Simulation summary

AgCuZnGeTe$_{4}$ [I$\bar{4}$, #82], -1% isotropic strain within the (001) plane
functional: DFT (PBEsol)
volume: 27.8 Å³ per atom

Cr$_{3}$Al$_{4}$ intermetallic [I4/mmm, #139]
functional: PET-OMat-S (machine-learned potential)
volume: 13.6 Å³ per atom

NaNCO [R3m, #160]
functional: PET-OMat-S (machine-learned potential)
volume: 14.8 Å³ per atom
lab value: volume 13.93 Å³/atom (diffraction)

lanthanum titanium oxide (La$_{4}$Ti$_{3}$O$_{12}$) [R$\bar{3}$, #148]
functional: r2SCAN meta-GGA
volume: 12.3 Å³ per atom
lab value: volume 12.33 Å³/atom (diffraction)

scheelite-type BaWO4 [I41/a], -1% biaxial strain in the (100) plane
functional: HSE06 hybrid DFT
volume: 16.8 Å³ per atom

Cd2HgZn2Te5 [R3m], R3m order with 30% unlike pairs
functional: r2SCAN meta-GGA
volume: 32.6 Å³ per atom

Y$_{2}$SeO$_{6}$ [I$\bar{4}$2m, #121], -1% isotropic strain within the (110) plane
functional: r2SCAN meta-GGA
volume: 13.3 Å³ per atom

CdPt$_{5}$Pd$_{2}$ intermetallic [I4/mmm, #139]
functional: HISS
volume: 15.3 Å³ per atom

cesium sodium hafnium sulfide (Cs$_{2}$Na$_{2}$HfS$_{4}$) [C222, #21]
functional: r2SCAN meta-GGA
volume: 33.9 Å³ per atom

CuMoO$_{4}$-III
functional: DFT (PBEsol)
remark: doubtful
volume: 10.9 Å³ per atom
lab value: volume 11.13 Å³/atom (diffraction)

Mn$_{3}$Fe$_{2}$Co$_{2}$ intermetallic [R3m, #160]
functional: DFT (PBEsol)
volume: 10.0 Å³ per atom

indium germanide (In$_{7}$Ge$_{5}$) [Pmm2, #25]
functional: DFT (PBEsol)
volume: 22.6 Å³ per atom

Mn$_{3}$Pt intermetallic [Pm$\bar{3}$n, #223]
functional: DFT (PBEsol)
volume: 11.7 Å³ per atom
lab value: Mn3Pt (Pm-3m): volume 14.08 Å³/atom (diffraction)

Sn$_{2}$H$_{2}$Cl$_{4}$ [P2$_{1}$/c, #14], at 1.5 GPa
functional: r²SCAN+rVV10
volume: 22.1 Å³ per atom

Pt4CoAl5 [P4/mmm]
functional: HSE06 hybrid DFT
volume: 13.9 Å³ per atom

Ta$_{4}$CoW$_{5}$ intermetallic [P4/mmm, #123]
functional: r2SCAN meta-GGA
volume: 16.2 Å³ per atom

HfWO5 [Cm]
functional: DFT (PBEsol)
volume: 14.1 Å³ per atom

Hf6PtSn [P-3], +1.5% biaxial strain in the (0001) plane
functional: r2SCAN meta-GGA
volume: 20.8 Å³ per atom

Pb$_{4}$PtS$_{2}$Se$_{3}$ [R3m, #160]
functional: DFT (PBEsol)
volume: 24.6 Å³ per atom

niobium selenide (NbSe$_{2}$) [Pa$\bar{3}$, #205]
functional: rev-vdW-DF2
volume: 21.6 Å³ per atom
lab value: NbSe2 (P-6m2): volume 22.24 Å³/atom (diffraction)

gold indium antimonide (Au$_{4}$InSb$_{3}$) [Cmmm, #65]
functional: DFT (PBEsol)
volume: 22.5 Å³ per atom

chromium aluminum nitride (Cr$_{2}$AlN) [P6$_{3}$/mmc, #194]
functional: PET-OMat-S (machine-learned potential)
volume: 11.0 Å³ per atom

Ge$_{2}$Sn$_{3}$S$_{2}$Se$_{8}$ [P3m1, #156]
functional: HSE06+D3
volume: 24.5 Å³ per atom

Ga$_{4}$AsBi$_{3}$ [P$\bar{4}$3m, #215]
functional: PET-MAD-S 1.6 (machine-learned potential)
volume: 29.6 Å³ per atom